With DFT-PBEsol, we obtain for BaBiSb (P-6m2) an atomic volume of 36 A^3/atom.
Calculations on TlSe-type InGaTe2 (I4/mcm) with DFT-HSE06 yield a calculated band gap of 0.0 eV.
Experiment gives ScPd2Sn (Fm-3m) a resistivity of 86.38 μΩ cm (polycrystal, 300 K, ac van der Pauw four-probe). With DFT-PBEsol, we obtain for Heusler ScPd2Sn (Fm-3m) a bulk resistivity at room temperature of 51 μΩ·cm.
With DFT-r2SCAN, we obtain for Li2BaBiF6 (Fm-3m) a degree of current spin polarization (negative when minority-spin dominated) of 99 %, a minimum plasma frequency over all directions of 2.31 eV, a largest principal plasma frequency of 2.31 eV, an electron mean free path–resistivity product λρ_0 of 46.8 10⁻¹⁶ Ω m², a product of bulk resistivity and mean free path along the most favourable axis of 46.8 10⁻¹⁶ Ω m² and a (ρλ)_max (worst axis) of 46.8 10⁻¹⁶ Ω m².
With r²SCAN+U, we obtain for NiRu(BO3)2 (R-3) an atomic volume of 9 A^3/atom.
Calculations on HoCo3O6 (C2/m) with DFT-HSE06 (remark: 4f levels left out) yield a calculated band gap of 4.1 eV.
With DFT-r2SCAN, we obtain for cobalt monogermanide (P-62m) a net magnetic moment μ of 0.0 μ_B/atom.
Calculations on Cd2NiO4 (P4122) (temperature: 600, bands: hse06, carriers: holes, doping: 19) with AMSET without the carriers' screening of phonons (r²SCAN's bands fitted to HSE06's, with spin-orbit coupling) yield an AMSET thermopower at 600 K for 10¹⁹ cm⁻³ hole doping of 670 μV/K, a maximum p-type power factor at 600 K from AMSET of 7.5 μW/(cm K²), a p-type PF_max (AMSET, best axis, 600 K) of 10.0 μW/(cm K²), a p-type power factor anisotropy at 600 K (AMSET, best-axis peak over worst-axis value at the same doping) of 1.6 and a p-type zT_max at 600 K for an assumed κ_lat of 0.41.